Computed values

Formula	Space group	Case	Method	Remark	Result	experimental value
AgPt$_{9}$V$_{2}$	#123	$\mathrm{Ir_{Pt}}$ (site 1 of 4), site fraction 1/18	r2SCAN+rVV10	doubtful	net spin magnetic moment per cell 4.115 μB	-
CoRh$_{2}$Se$_{4}$	#227	-	HSE06 hybrid DFT	-	theoretical E$_{gap}$ 0.00 eV	-
BiCaCu(10-10) surface	#189	film 12.4 angstroms in thickness	r2SCAN meta-GGA	-	theoretical E$_{gap}$ 0.00 eV	-
NbVMo2B4	Amm2	(010) surface, 4.7 Å film	r2SCAN meta-GGA	-	surface energy γ 4.03 J/m²	-
As$_{5}$Ga$_{3}$In$_{3}$P	#6	$\mathrm{Vac_{Ga}}^{×}$ (site 1 of 3), supercell size: 24 atoms, reference: pure elements	r2SCAN meta-GGA	doubtful	energy of formation 3.78 eV	-
Al$_{5}$Mn$_{2}$Y	#139	$\mathrm{Vac_{Al}}^{×}$ (13-fold site), 32 atoms/cell	r2SCAN meta-GGA	-	near-Fermi-level density of states (DOS, window half-width ≈ 0.4 eV) 0.458 states/eV per atom; spin polarization near E$_{F}$ -25.16 %; net spin magnetic moment per cell 26.1 μB; maximum local spin moment 3.566 μB	-
Al$_{2}$AuPt	#14	-	r2SCAN+SOC	-	theoretical E$_{gap}$ 0.00 eV	-
AlGaPSb	#8	-	PET-OMAD-S (machine-learned potential)	-	polycrystalline shear modulus in the Voigt-Reuss-Hill approximation 33.17 GPa; isotropic Young's modulus in the Voigt–Reuss–Hill (VRH) scheme 84.72 GPa; ν$_{H}$ 0.277; empirically predicted hardness H$_{V}$ 5.009 GPa; longitudinal sound speed in the polycrystalline material 5.010 km/s; v$_{t}$ (polycrystal) 2.783 km/s	-
BCoNSc	#129	-	optB86b-vdW	-	near-Fermi-level density of states (DOS, window half-width ≈ 0.4 eV) 0.372 states/eV per atom	-
ordered Ba$_{0.5}$Sr$_{0.5}$F(11-20) surface	#166	film 11.0 angstroms in thickness	HSE06 hybrid DFT	doubtful: it includes the strain energy of another functional's geometry	surface energy γ 0.35 J/m²	-
N$_{6}$S$_{2}$TeZr$_{6}$	#162	-	HSE06 hybrid DFT	-	electron effective mass 0.40 m_0	-
A15 AlV$_{3}$	-	$\mathrm{In_{Al}}$, site fraction 1/8	r2SCAN meta-GGA	-	substitution energy E$_{sub}$ 0.87 eV	-
Ag4TeSe5	I4/m	-	PET-OMat-S (machine-learned potential)	-	mean atomic volume 22.4 Å³ per atom	-
ordered InP$_{0.25}$Sb$_{0.75}$	#160	-	DFT-LDA	-	near-Fermi-level density of states (DOS, window half-width ≈ 0.4 eV) 0.080 states/eV per atom	-
ordered PbS$_{0.5}$Se$_{0.5}$(110) surface	#141	film 6.4 angstroms in thickness	HSE06 hybrid DFT	-	theoretical E$_{gap}$ 0.00 eV	bulk PbS0.5Se0.5 (alloy, Fm-3m): band gap 0.33 eV (300 K)
CdCu$_{2}$S$_{2}$Se$_{2}$Si	#5	$\mathrm{Bi_{Cd}}$, site fraction 1/4	DFT (PBEsol)	-	theoretical largest energy gap near the Fermi level 0.482 eV; theoretical HOMO-LUMO energy gap ΔE$_{HL}$ 0.000 eV	-
Sc5SiTe4	I4/m	-	PET-OMat-S (machine-learned potential)	-	heat of formation -1.09 eV atom⁻¹	-
MgMnAu2	-	(110) film, about 9 Å thick, with Zn for the outermost Mg	r2SCAN meta-GGA	doubtful	near-Fermi-level density of states (DOS, window half-width ≈ 0.2 eV) 0.399 states/eV per atom; spin polarization near E$_{F}$ -12.22 %	-
Ca$_{3}$In$_{3}$Mg$_{2}$(010) surface	#71	film 12.3 angstroms in thickness	r2SCAN meta-GGA	-	near-Fermi-level density of states (DOS, window half-width ≈ 0.2 eV) 0.577 states/eV per atom	-
Cs4Pb4I3Cl9	Pm	-	PET-MAD-S 1.6 (machine-learned potential)	-	heat of formation -1.67 eV atom⁻¹	-
Nb$_{2}$SeTe$_{7}$W$_{2}$	#156	$\mathrm{Sb_{Te}}$ (site 6 of 7), site fraction 1/21	r2SCAN+rVV10	-	substitution energy E$_{sub}$ 1.39 eV	-
ordered In$_{0.4}$Al$_{0.6}$Sb	#119	$\mathrm{Te_{Sb}}$ (site 2 of 3), site fraction 1/15	SCAN+rVV10	-	theoretical largest energy gap near the Fermi level 0.677 eV; theoretical HOMO-LUMO energy gap ΔE$_{HL}$ 0.000 eV	-
Hf$_{2}$ScZn$_{9}$	-	slab cut parallel to the (100) plane, slab thickness of about 8 Å, indexed in the ordered cell, Zn atoms nearest the surface replaced with Hg	vdW-DF3-opt1	-	work function Φ 4.49 eV	-
21R-silicon carbide	-	$\mathrm{Bi_{Si}}$ (site 2 of 7), x_Bi = 4.76%	rev-vdW-DF2	doubtful	net spin magnetic moment per cell 0.360 μB; maximum local spin moment 0.039 μB	-